Calculated properties

crystal & space group & system & measured & theory & remark & result \\
\hline
lanthanum nickel arsenide (LaNiAs) & No. 109 & - & - & PBEsol+DMFT & - & largest lasting moment of a d shell in the paramagnet 0.061 μB; largest instantaneous moment of a d shell 0.988 μB; mass enhancement of the quasiparticles 1.180 \\
cadmium zinc telluride (CdZn$_{5}$Te$_{6}$) & No. 115 & - & - & r²SCAN & - & lowest optical phonon at the zone centre (negative if imaginary) 32.52 cm⁻¹; mean lattice thermal conductivity at 300 K 7.806 W/(m K); lattice thermal conductivity across the c axis at 300 K 8.867 W/(m K); lattice thermal conductivity along the c axis at 300 K 5.684 W/(m K); mean lattice thermal conductivity at 300 K with a single isotope of each element 8.019 W/(m K) \\
hexagonal Gd2O3 & P-3m1 & +2.25% shear strain between [1-100] and [0001] & unstrained Gd2O3 (Ia-3): highest zone-centre phonon = 569 cm⁻¹ (powder, Raman) & MACE-MPA-0 (machine-learned potential) & without LO-TO splitting & highest zone-center phonon 457 cm⁻¹ \\
barium tantalum niobium fluoride (BaTaNbF$_{6}$) & No. 149 & - & - & GGA-PBEsol & - & bulk modulus 96 GPa \\